First-principles data

| Formula | Symmetry | Case | Method | Remark | Result | experiment |
|---|---|---|---|---|---|---|
| GaSe | P-6m2 | sheet, 3 layers | HSE06@PBE | - | calculated energy band gap 1.95 eV | GaSe (single tetralayer (Se-Ga-Ga-Se), P-6m2): optical gap 3.3 eV (monolayer, cathodoluminescence) |
| Hf4CN3 | C2/m | - | PET-OMat-S (machine-learned potential) | - | volume 11.9 A^3/atom | - |
| SnGe3 | Fmm2 | neutral Sn vacancy, 32-atom cell | r2SCAN | - | density of states within about 0.4 eV of the Fermi energy 0.211 states/eV per atom | - |
| CdMgS$_{4}$Zn$_{2}$ | P3m1 | - | PBE | - | compression modulus 61 GPa | - |
| Sb4S3Te3 | C2/m | (010) surface, 8.2 Å film | PW91 | - | IP 4.93 eV | - |
| Bi$_{2}$Ca$_{5}$In$_{2}$Sr$_{3}$ | Fmm2 | - | PBE+SOC | doubtful: it includes the strain energy of another functional's geometry | alloy formation enthalpy from the P4mm parent compounds Ca$_{4}$InBi and Sr$_{4}$InBi -18.98 meV/atom | - |
| α-Fe | - | (111) surface plane, film thickness 4.9 Å | PET-OMat-S (machine-learned potential) | - | surface energy 2.76 J/m2 | Fe (δ, Im-3m): mean surface energy 1.91 J/m² (at melting point, in argon, zero creep) |
| BiSbSeTe$_{2}$ | Pm | isolated sheet, thickness 1 layer | r2SCAN+D3(BJ) | doubtful | electron affinity χ 4.31 eV | - |
| GeSSeSn | Pmc2$_{1}$ | isolated sheet, 2 ML | HSE06@PBE | doubtful | electron affinity χ 3.83 eV | - |
| Al$_{5}$As$_{2}$In$_{3}$P$_{6}$ | C2 | - | HSEsol | doubtful: it includes the strain energy of another functional's geometry | alloy formation enthalpy from the I212121 parent compounds In$_{4}$P$_{3}$As and Al$_{4}$P$_{3}$As 9.578 meV/atom | - |
| ScV2Ni2N5 | Cmmm | - | MACE-MPA-0 (machine-learned potential) | - | E$_{f}$ -0.26 eV per atom | - |
| rocksalt HLi | - | (110) surface plane, film thickness 8.5 Å | HSE06 | - | IP 5.06 eV | - |
| Ce1 Cu2 Ge2 (100) | I4/mmm | t_film = 8.2 Å | PBEsol | - | magnetization M 0.15 μ_B/atom | - |
| Bi$_{2}$GeTe$_{4}$ | R3m | isolated sheet, thickness 1 layer | LDA | doubtful | IP 4.81 eV | - |
| AlAs$_{3}$GaIn | Imm2 | (100) surface plane, film thickness 8.3 Å | PBE | - | electron affinity χ 3.94 eV | - |
| Cl$_{2}$Sr | Pnnm | - | PBEsol | - | volume 32.5 A^3/atom | Cl2Sr (Fm-3m): volume 28.30 Å³/atom (diffraction) |